{"compound": "tetragonal VTi₂W₃ intermetallic", "space_group": "P4/mmm", "method": "DFT-HSE06", "volume [A^3/atom]": 15.3}
{"compound": "W2OF8", "space_group": "C2/m", "system": "+3.6% biaxial strain in the (001) plane", "method": "r2SCAN+rVV10", "b-axis lattice constant [Å]": 9.001, "cell parameter along the c axis [Å]": 6.478, "ρ [g/cm3]": 5.013, "mean NN distance [Å]": 1.882, "longest F bond length in the first coordination shell [Å]": 2.088, "out-of-plane strain normal to (001) [%]": -0.696}
{"compound": "trigonal Sn₂P₂Te₅", "space_group": "P3̄m1", "method": "rVV10", "frequency of the lowest Γ-point optical mode (negative values denote imaginary frequencies) [1/cm]": -95.68}
{"compound": "tetragonal RuIn₃ intermetallic", "space_group": "P4₂/mnm", "system": "+2% biaxial strain parallel to (110), zero out-of-plane strain", "method": "optPBE-vdW", "calculated direct gap Eg,dir [eV]": 0.442}
{"compound": "Mg2Rh3In", "space_group": "Cmmm", "system": "-2.25% uniaxial strain along [100], other dimensions held", "method": "DFT-r2SCAN", "frequency of the lowest Γ-point optical mode (negative values denote imaginary frequencies) [1/cm]": 90.32}
{"compound": "rhombohedral In₂Ga₃As₂Sb₃", "space_group": "R3m", "method": "DFT (LDA)", "ΔHf [eV per atom]": -0.15}
{"compound": "tetragonal cesium fluoride (CsF₂)", "space_group": "I4/mmm", "system": "shear strain of +3.6% between the [110] and [001] directions", "method": "DFT-PBEsol", "remark": "doubtful: the differences between the cells may be largely numerical noise or rounding; without LO-TO splitting", "highest optical phonon frequency at Γ [1/cm]": 302}
{"compound": "monoclinic W₅Nb₄ intermetallic", "space_group": "C2/m", "method": "MACE-MPA-0 (machine-learned potential)", "Voigt–Reuss–Hill shear modulus [GPa]": 94.33, "polycrystalline Young's modulus (Hill) [GPa]": 254.2, "VRH Poisson's ratio": 0.348, "longitudinal sound velocity vl (polycrystalline) [km s⁻¹]": 5.354, "polycrystalline shear wave velocity [km s⁻¹]": 2.587, "Debye characteristic temperature from elastic data [K]": 337.4}
{"compound": "orthorhombic ruthenium germanide (RuGe₂)", "space_group": "Pnnm", "method": "DFT-PBEsol", "remark": "without LO-TO splitting", "highest optical phonon frequency at Γ [1/cm]": 279}
{"compound": "cubic NaRa₂O₆Br", "space_group": "Fm3̄m", "method": "DFT-HSE06", "ΔHf [eV per atom]": -1.30}
{"compound": "SrCdBiF", "space_group": "P4/nmm", "system": "+1% uniaxial strain along [110]", "method": "r2SCAN+D3(BJ)-ATM", "volume [A^3/atom]": 24.3}
{"compound": "BaAg2SiS4", "space_group": "I222", "method": "SevenNet-0 (machine-learned potential)", "frequency of the lowest Γ-point optical mode (negative values denote imaginary frequencies) [1/cm]": 39.47}
{"compound": "orthorhombic HfCoZn intermetallic", "space_group": "Cmcm", "system": "uniaxial strain ε = -0.75% along [100]", "method": "rMS-RPBEl", "density of states within about 0.2 eV of the Fermi energy [states/eV per atom]": 0.524, "E_strain [meV atom⁻¹]": 0.513, "uniaxial stress (tension positive) [GPa]": -1.132}
{"compound": "trigonal GeAl₂ZrO₆", "space_group": "P3̄m1", "method": "DFT-PBEsol", "volume [A^3/atom]": 11.3}
{"compound": "tetragonal W₂IrRu intermetallic", "space_group": "P4/mmm", "method": "DFT (LDA)", "ΔHf [eV per atom]": -0.13}
{"compound": "orthorhombic Mo₂PtRh intermetallic", "space_group": "Pmm2", "method": "DFT-HSE06", "density of states within about 0.2 eV of the Fermi energy [states/eV per atom]": 0.458, "mean Fermi speed [10⁵ m/s]": 6.451}
{"compound": "tetragonal rubidium cadmium zirconium oxide (Rb₂CdZrO₄)", "space_group": "I4̄", "method": "DFT-PBEsol", "average electron effective mass [mₑ]": 0.52}
{"compound": "orthorhombic NaAuO₂ (sodium aurate)", "space_group": "Cmcm", "method": "DFT-HSE06", "calculated direct gap Eg,dir [eV]": 3.532}
{"compound": "LaMnSi", "space_group": "P4/nmm", "system": "on the lattice of LaMnGe", "method": "PBEsol+DMFT", "largest screened d-shell local moment in the paramagnetic phase [Bohr magnetons]": 1.913, "maximum equal-time d-shell moment [Bohr magnetons]": 2.618, "quasiparticle mass enhancement factor m*/mb": 3.188}
{"compound": "tetragonal NiCuAl₂ intermetallic", "space_group": "I4̄m2", "method": "HSEsol", "frequency of the lowest Γ-point optical mode (negative values denote imaginary frequencies) [1/cm]": 170.8}
{"compound": "tetragonal AgBiOSe", "space_group": "P4/nmm", "observed": "band gap 0.96 eV (powder, optical characterization)", "method": "MN12-SX", "calculated energy gap [eV]": 1.18}
{"compound": "Cd5OTe4", "space_group": "I-4m2", "method": "DFT-r2SCAN", "volume [A^3/atom]": 30.0}
{"compound": "cubic lanthanum aluminum oxide (La₆Al₂O)", "space_group": "Fm3̄m", "system": "uniaxial strain ε = +0.75% along [110]", "method": "DFT-PBEsol", "frequency of the lowest Γ-point optical mode (negative values denote imaginary frequencies) [1/cm]": 15.37}
{"compound": "NbWIrCu", "space_group": "Pmm2", "method": "DFT-HSE06", "density of states within about 0.2 eV of the Fermi energy [states/eV per atom]": 0.478, "mean Fermi speed [10⁵ m/s]": 5.323}